Simulation summary

We ran DFT-LDA on the (110) surface of tetragonal Al3Ni2Co in P4/mmm (film 8.0 angstroms in thickness) and found that its work function φ is 4.89 eV. When the (10-11) surface of Ni2Cu3 in R-3m (4.4 Å film) is calculated with DFT (PBE), the work function φ is 4.75 eV. We ran DFT (PBE) on the (110) surface of CsCl-type nickel monoaluminide (film 12.3 angstroms in thickness) and found that its work function φ is 4.78 eV. As measured, it has a work function of 4.81 eV (CsCl structure (B2), (110) face, photoemission low-energy cutoff). We ran DFT (PBE) on the (11-20) surface of hexagonal CuAgLa in P-6m2 (film 11.5 angstroms in thickness) and found that its work function φ is 3.45 eV. When a nanosheet of monoclinic NbHfSe4 in P2/m (N = 3 layers) is calculated with PBE+D3(BJ), the work function φ is 5.01 eV. When the (11-20) surface of hexagonal hafnium carbide in P63mc (film 9.4 angstroms in thickness) is calculated with DFT (PBEsol) (remark: doubtful), the work function φ is 3.16 eV. In experiments on HfC (Fm-3m), the work function is 3.4 eV. When the (110) surface of half-Heusler NiScSb (film 10.7 angstroms in thickness) is calculated with DFT (PBE), the work function φ is 3.86 eV. When the (100) surface of tetragonal Ni2YSi2 in I4/mmm (film 5.9 angstroms in thickness) is calculated with DFT (PBE), the work function φ is 4.20 eV. When the (11-20) surface of delafossite PdCoO2 in R-3m (8.4 Å film) is calculated with DFT (PBE), the work function φ is 4.48 eV. In experiments on PdCoO2 (R-3m), the work function is 7.8 eV (single crystal, (0001) face, scanning tunnelling microscopy). We ran MS2 on a (110) film of HfRu (about 9 Å thick) and found that its work function φ is 4.49 eV. When the (100) surface of NbMo2 in Fmmm (4.8 Å film) is calculated with DFT (r2SCAN), the work function φ is 3.62 eV. When a film, in (001) orientation, of Al12Ta (~8 Å thick, outermost Al replaced by In) is calculated with PW91, the work function φ is 3.89 eV.